Computed values

| compound | symmetry | system | expt. | functional | remark | result |
|---|---|---|---|---|---|---|
| Ir2Pt3P10 | P21/c | (101) surface | - | DFT-r2SCAN | may be polar | E_surf 1.69 J/m² |
| PbScLi | F-43m, #216 | - | - | DFT-HSE06 | - | magnetic moment 0.00 μB/atom |
| Ge2ON2 | P63/m | - | - | DFT-HSE06 | - | computed smallest direct band-gap energy E_g,dir 4.66 eV |
| MnLaB4 (021) surface | Cmmm, #65 | - | - | DFT-r2SCAN | - | workfunction 3.40 eV |
| ilmenite-type lithium metatantalate | - | - | LiTaO3 (R3c): band gap = 4.7 eV | DFT-HSE06 | - | computed bandgap energy 6.10 eV |
| CrO2 | I4/m | - | - | DFT-r2SCAN | - | computed bandgap energy 0.00 eV |
| PdMgSr4 | F-43m, #216 | - | - | DFT-r2SCAN | - | ρ 3.49 g/cm^3; decomposition energy ΔE_d (compound minus competing phases) 18 meV/atom; cohesive energy E_c 2.42 eV atom⁻¹; D(E_F) 0.71 per eV per atom |
| GaAlTe2 | P63mc | - | - | r2SCAN+rVV10 | - | ρ 4.74 g/cm^3; decomposition energy ΔE_d (compound minus competing phases) 1 meV/atom; cohesive energy E_c 3.38 eV atom⁻¹ |
| 1T-germanium ditelluride (20-21) surface | - | - | - | r2SCAN+D4 | - | workfunction 4.80 eV |
| tristrontium uranate | R-3, #148 | temperature: 300 | - | Boltzmann equation in PET-OMat, on a structure that the potential relaxed and DFT didn't | - | mean LTC at 300 K (phonon Boltzmann equation, machine-learned force field) 4.76 W/(m K); highest principal lattice thermal conductivity at 300 K from the Peierls–Boltzmann equation with a machine-learned force field 4.93 W/(m K); lattice thermal conductivity along the least conductive direction at 300 K (BTE, machine-learned potential) 4.43 W/(m K); lattice thermal conductivity anisotropy ratio κ_max/κ_min at 300 K (BTE, machine-learned potential) 1.11; average lattice thermal conductivity without isotope scattering at 300 K from the Boltzmann transport equation with a machine-learned interatomic potential 4.77 W/(m K); mean relative phonon linewidth at 300 K (BTE, machine-learning potential) 2.54 % |
| zirconium titanate | C2, #5 | - | ZrTiO4 (alloy, Pbcn): Young's modulus = 161 GPa (impulse excitation on ceramics of several porosities) | DFT-r2SCAN | - | modulus of rigidity (G) 44 GPa; modulus of elasticity in tension 122 GPa |
| MoF3 | C2/m | - | MoF3 (Pm-3m): volume = 14.81 Å³/atom (diffraction) | r2SCAN+rVV10 | - | average volume per atom 12.9 Å³ per atom |